Calculated properties

crystal	symmetry	system	method	remark	result	measured
AlB2-type magnesium diboride	-	-	PET-MAD-S 1.6 (machine-learned potential)	-	formation energy from the elements -0.20 eV per atom	formation enthalpy = -51.5 kJ/mol (calorimetry)
Sc2YLaO6(010) surface	Cm, monoclinic	slab thickness = 6.9 Å	DFT (LDA)	-	E_vac − E_CBM 2.05 eV	-
Cd3F2Br2Cl2	Fmmm, orthorhombic	-	LAK	doubtful: it includes the strain energy of another functional's geometry	ΔH_mix relative to Cd3F2Br4 (I4/mmm) and Cd3F2Cl4 (I4/mmm) -1.851 meV atom⁻¹	-
3R-molybdenum diselenide	-	2D form, 3-layer	DFT (LDA)	doubtful	E_vac − E_CBM 4.38 eV	-